DFT results

Ruddlesden-Popper TiSr₂O₄ (space group I4/mmm, #139) was studied in optB88-vdW (remark: doubtful: the result may have an error that comes from the set-up or the analysis), where its wavenumber of the lowest-lying optical phonon at the Brillouin zone centre (negative if imaginary) equals -107.5 cm-1.
An atomically thin sheet of MoWS₄ (strained +3% along both in-plane axes) was studied in Stillinger-Weber (force field), where its strain-induced change in total energy equals 21.11 meV per atom and its mean in-plane 2D stress (positive = tensile) equals 3.718 N/m.
orthorhombic Ni₇Pt₂Fe₂Mn (space group Pmmm, #47) (constrained to the MnFe₂Co₂Ni₇ lattice) was studied in SCAN, where its net spin moment equals 1.32 Bohr magnetons per atom.
monoclinic Sn₃Si₃N₈ (space group Pm, #6) (+2.4% biaxial strain parallel to (010), zero out-of-plane strain) was studied in PBEsol (remark: doubtful), where its directionally averaged hole effective mass (harmonic mean) equals 1.913 m_0.
Within HSE03, an atomically thin sheet of Mn₂AsPS₆ (remark: doubtful) is found to have an EA of 4.31 eV.
When NiF2 (P42/mnm) is measured, the volume is 11.12 Å³/atom (diffraction). Within PBEsol, rutile NiF2 (space group P42/mnm) is found to have a V/N of 10.9 A^3/atom.
orthorhombic NbVO₄ (space group Pmma, #51) was studied in PBEsol (remark: doubtful: it includes the strain energy of another functional's geometry), where its formation energy equals -2.37 eV atom⁻¹.
Within PBE, monoclinic GeSiN₂O (space group Cm, #8) (biaxial ε_∥ = -1.5%, (001) plane) is found to have an average in-plane stress (tensile positive) of -4.219 GPa.
trigonal SiSn (space group P3m1, #156) (-1.5% biaxial strain parallel to (0001), zero out-of-plane strain) was studied in HSE06, where its calculated min. direct gap equals 1.011 eV.
Within PET-OMat-S (machine-learned potential), tetragonal Sn₂ZnCa (space group P4/mmm, #123) is found to have a formation energy of -0.33 eV atom⁻¹.
Within PBE, orthorhombic ZnCdSSe (space group Pmm2, #25) (-1.6% uniaxial strain parallel to [001]) (remark: doubtful) is found to have an ε_s of 10.8.
Within LDA, trigonal Ga₂Pb₂Te₅ (space group P-3m1, #164) (biaxial ε_∥ = -2%, (11-20) plane) is found to have a DOS within ~0.2 eV of E_F of 0.402 states/eV per atom.
Within MACE-MPA-0 (machine-learned potential), Al3PAsSb (space group Cm) is found to have a wavenumber of the lowest-lying optical phonon at the Brillouin zone centre (negative if imaginary) of 84.19 cm-1.
Within PBEsol, cubic InAgCu₂ (space group F-43m, #216) (remark: without LO-TO splitting) is found to have a highest-frequency Γ mode without LO–TO splitting of 176 cm-1.
monoclinic Cu₄ClI₃ (space group Cm, #8) was studied in GLLB-SC, where its directionally averaged hole effective mass (harmonic mean) equals 0.507 m_0.
cubic MoCaPb₂O₆ (space group Fm-3m, #225) was studied in PBEsol, where its mass density equals 7.688 g/cm^3, its average nearest-neighbor distance equals 2.138 angstrom, its unit-cell edge length a equals 8.235 angstrom and its Pb-site bond length averaged over the 12 nearest neighbours equals 2.916 angstrom.